Calculated properties

The (110) surface of stishovite (SiO2) in P42/mnm (14.8 Å film) was studied in HSE06@PBE, where its electron affinity equals 3.3 eV. As measured, SiO2 (phase not stated) has an electron affinity of 0.9 eV.
Within DFT (PBE), the (001) facet of sodium thiophosphate (Na3PS4) in I-43m, No. 217 (film 17.3 angstroms in thickness) is found to have an electron affinity of 3.3 eV.
SrYCoO4(100) in I4mm, No. 107 (film 3.7 angstroms in thickness) was studied in DFT (PBEsol), where its electron affinity equals 3.0 eV.
A 2D slab of Sn3PtSe8 in C2/m, No. 12 (number of layers: 2) was studied in vdW-DF-cx, where its electron affinity equals 5.1 eV.
Within PBE+D3(BJ), wurtzite zinc selenide(11-20) in P63mc, No. 186 (film 8.0 angstroms in thickness) is found to have an electron affinity of 3.6 eV. When ZnSe (F-43m) is measured, the electron affinity is 4.09 eV (approximate value).
A 2D slab of BiSbSeTe2 in R3m, No. 160 (number of layers: 2) was studied in revPBE+D3(BJ) (remark: doubtful), where its electron affinity equals 4.5 eV.
Within LAK, the (001) surface of LiAlO2 in P41212 (9.4 Å film) is found to have an electron affinity of 2.3 eV.
Within PBEsol+D3(BJ), the (11-20) surface of BaSrCuO2Br in R3m (8.2 Å film) is found to have an electron affinity of 1.5 eV.
Within DFT (PBEsol), GeSi2N4(010) in P21/m, No. 11 (film 7.4 angstroms in thickness) is found to have an electron affinity of 4.9 eV.
A 2D slab of 3R-molybdenum disulfide in R3m, No. 160 (number of layers: 5) was studied in RPBE (remark: doubtful), where its electron affinity equals 4.1 eV. Measurements on MoS2 (P63/mmc) find an electron affinity of 4 eV.
Within DFT (r2SCAN), tetragonal platinum(II) sulfide(101) (film 18.1 angstroms in thickness) is found to have an electron affinity of 5.0 eV.
Within r2SCAN+D3(BJ), a 2D slab of 1T-SnSSe (number of layers: 2) (remark: doubtful) is found to have an electron affinity of 5.6 eV.
Within HSEsol, the (010) surface of B3SbAs2 in Imm2 (15.7 Å film) is found to have an electron affinity of 4.6 eV.
Within PBE+D3(BJ), ordered Mg0.5Zn0.5O(10-10) in R-3m, No. 166 (film 5.3 angstroms in thickness) is found to have an electron affinity of 3.8 eV.
Within PBE0@PBE, Zn3SSeTe(11-20) in P3m1, No. 156 (film 8.1 angstroms in thickness) is found to have an electron affinity of 2.9 eV.
Within DFT (PBEsol), B1 calcium selenide(001) (film 14.7 angstroms in thickness) is found to have an electron affinity of 2.8 eV. As measured, CaSe (Fm-3m) has an electron affinity of 2.32 eV (temperature dependence of conductivity and thermionic emission).